Simulation summary

Q: What does r2SCAN give for lanthanum tantalate (space group I4_1/a)?
A: The atomic volume is 14.1 Å³/atom.
Experiment gives LaTaO4 (Cmc21) a volume of 13.70 Å³/atom (diffraction).

Q: What does PBEsol give for Mg6TiNb2Pb3 (space group C2/m)?
A: The atomic volume is 20.1 Å³/atom.

Q: What does PET-OMAD-S (machine-learned potential) give for InGaN2 (space group P3m1)?
A: The atomic volume is 13.4 Å³/atom.

Q: What does HSE06 give for L12 Ni3Sn (space group Pm-3m) (-1.5% biaxial strain in the (001) plane)?
A: The atomic volume is 12.3 Å³/atom.
As measured, unstrained Ni3Sn (Pm-3m) has a volume of 13.03 Å³/atom (diffraction).

Task: estimate the TM result for potassium hexafluorotantalate (space group Fm-3m).
Answer: atomic volume 23.2 Å³/atom

Q: What does MACE-MPA-0 (machine-learned potential) give for Ba3OS2 (space group P-3m1)?
A: The atomic volume is 29.5 Å³/atom.

Q: What does HSE06 give for KInO2 (space group P6_3/mmc) (-1% biaxial strain in the (11-20) plane)?
A: The atomic volume is 14.3 Å³/atom.

Task: estimate the r2SCAN+D3(BJ) result for Hf2SiPTe2 (space group P-4m2).
Answer: atomic volume 22.1 Å³/atom

Task: estimate the PBEsol result for Zn2Ge2P3Sb (space group C2) (-1.2% uniaxial strain along [010]).
Answer: atomic volume 21.4 Å³/atom

Task: estimate the r2SCAN result for HfPdAgZn (space group F-43m).
Answer: atomic volume 16.7 Å³/atom

Task: estimate the r2SCAN+rVV10 result for SrAl4S7 (space group C2/c).
Answer: atomic volume 24.0 Å³/atom

Q: What does SevenNet-l3i5 (machine-learned potential) give for Hf2Ta3MoC6 (space group P-3m1)?
A: The atomic volume is 11.5 Å³/atom.

Task: estimate the PBEsol result for TiV3Mo2C3 (space group P3m1).
Answer: atomic volume 11.4 Å³/atom

Q: What does PBEsol give for Ca2SF2 (space group I4/mmm)?
A: The atomic volume is 16.1 Å³/atom.

Q: What does PET-OMat-S (machine-learned potential) give for TiNbCAs (space group P-6m2)?
A: The atomic volume is 13.9 Å³/atom.

Task: estimate the PET-OMat-S (machine-learned potential) result for Ba2TlTaO6 (space group Fm-3m) (+0.8% uniaxial strain along [001]).
Answer: atomic volume 15.5 Å³/atom